Calculated properties

DFT-LDA run on tetragonal Zr₂GeSiO₈ [P4̄m2, tetragonal], ε_biax = -1.5% in the (100) plane finished: computed bandgap energy = 4.96 eV
DFT (PBEsol) run on tetragonal KLaSn₂O₆ [I4̄2m, tetragonal], ε_biax = -2.25% in the (001) plane finished: a-axis lattice constant = 5.530 Å, c-axis length = 8.422 Å, mass density = 6.594 g/cc, average nearest-neighbor distance = 2.149 Å, shortest bond length from K to its first coordination sphere = 2.704 Å, longest K–neighbour distance in the first coordination sphere = 3.475 Å
PET-OMat-S (machine-learned potential) run on ScBCO, 2D slab (remark: without LO-TO splitting) finished: highest-frequency Γ mode without LO–TO splitting = 750 cm⁻¹
vdW-DF-cx run on monoclinic TiTaPt₂Si₄ [P2/m, monoclinic] (remark: doubtful: it includes the strain energy of another functional's geometry) finished: formation enthalpy = -0.55 eV/atom
DFT-LDA run on skutterudite EuRu₄P₁₂ (remark: without LO-TO splitting) finished: highest-frequency Γ mode without LO–TO splitting = 437 cm⁻¹
DFT (PBEsol) run on rhombohedral hafnium germanate [R3̄m, rhombohedral] finished: mean atomic volume = 9.9 A^3/atom; vs experiment: HfGeO4 (I41/a): volume 10.34 Å³/atom (diffraction)
revPBE+D3(BJ) run on wurtzite beryllium oxide, ε_biax = +2.4% in the (101̄0) plane (remark: doubtful; without LO-TO splitting) finished: highest-frequency Γ mode without LO–TO splitting = 1006 cm⁻¹; vs experiment: unstrained BeO (bromellite, P63mc): highest zone-centre phonon 1097 cm⁻¹ (Raman)
DFT (PBE) run on rhombohedral FeIr₃Sn₄ [R3, rhombohedral] (remark: not the ground state; doubtful: it includes the strain energy of another functional's geometry) finished: formation enthalpy = 0.03 eV/atom
MACE-MPA-0 (machine-learned potential) run on PdCo4 [I4/mmm] finished: formation enthalpy = 0.05 eV/atom
WC run on Ga₄TeSeS₂, 2D slab, +4% in-plane biaxial strain finished: computed bandgap energy = 1.14 eV
PET-MAD-S 1.6 (machine-learned potential) run on FeB-type titanium monoboride, (001) plane strained biaxially by +2%, remaining dimensions unchanged finished: E(ε) − E(0) = 11.42 meV/atom, avg. in-plane stress (+ = tension) = 8.294 GPa
DFT (PBE) run on monoclinic Zr₃CN₂ [C2/m, monoclinic], +3% strain applied along the [100] axis finished: mean atomic volume = 12.6 A^3/atom
SevenNet-0 (machine-learned potential) run on rhombohedral chromium(III) selenide [R3̄, rhombohedral] finished: mean atomic volume = 20.5 A^3/atom; vs experiment: volume 19.49 Å³/atom (diffraction)
MACE-MPA-0 (machine-learned potential) run on orthorhombic Ba₃Ti₂SnO₉ [Cmmm, orthorhombic], ε_biax = -2% in the (001) plane finished: E(ε) − E(0) = 10.72 meV/atom, avg. in-plane stress (+ = tension) = -6.639 GPa
DFT (PBE) run on Fe4SnGe7 [Amm2] finished: density of states within about 0.4 eV of the Fermi energy = 0.534 states/eV per atom, spin polarisation of the electronic states near the Fermi level = -27.24 %, maximum local spin moment = 1.275 μB
WC run on HfZrS₄, 2D slab, +6% in-plane biaxial strain finished: electron effective mass = 0.53 m_0